DFT results

r2SCAN+D4 run on cristobalite-type boron phosphate (space group I-4, tetragonal), +1% uniaxial strain along [100] finished: cell volume per atom = 10.5 Å^3/atom [experiment: unstrained BPO4 (I-4): volume = 10.38 Å³/atom (diffraction)]
DFT (PBE) run on Cd5MgS3Se3 (space group Pm, monoclinic) finished: cell volume per atom = 27.8 Å^3/atom
DFT (PBEsol) run on topaz-type Al2F2GeO4 finished: cell volume per atom = 10.2 Å^3/atom [experiment: volume = 10.11 Å³/atom (302 K, diffraction)]
DFT (PBEsol) run on CdMnTe2 (space group Cm), -0.75% biaxial strain in the (001) plane finished: cell volume per atom = 31.5 Å^3/atom
DFT (r2SCAN) run on lanthanum lutetium oxide (LaLuO3) (space group R-3c, rhombohedral) finished: cell volume per atom = 14.8 Å^3/atom
EAM (force field) run on AuCoZr4 (space group I422, tetragonal) finished: cell volume per atom = 20.5 Å^3/atom
MACE-MPA-0 (machine-learned potential) run on MnNbAs2 (space group P-3m1), +1% biaxial strain in the (0001) plane finished: cell volume per atom = 17.1 Å^3/atom
DFT (PBE) run on B4NiTm3 (space group Immm, orthorhombic) finished: cell volume per atom = 14.9 Å^3/atom
DFT (PBEsol) run on Mo2Ni3P (space group P63/mmc), -2.25% biaxial strain in the (10-10) plane finished: cell volume per atom = 11.3 Å^3/atom
DFT (PBEsol) run on AlBiPd6 (space group P4/mmm, tetragonal), -0.5% uniaxial strain along [001] finished: cell volume per atom = 15.5 Å^3/atom
DFT (PBE) run on yttrium niobate (YNbO4) (space group P-4m2, tetragonal) finished: cell volume per atom = 11.7 Å^3/atom [experiment: YNbO4 (C2/c): volume = 12.36 Å³/atom (diffraction)]
MACE-MPA-0 (machine-learned potential) run on CdPbSSe (space group R3m, rhombohedral), +1% uniaxial strain along [0001] finished: cell volume per atom = 25.3 Å^3/atom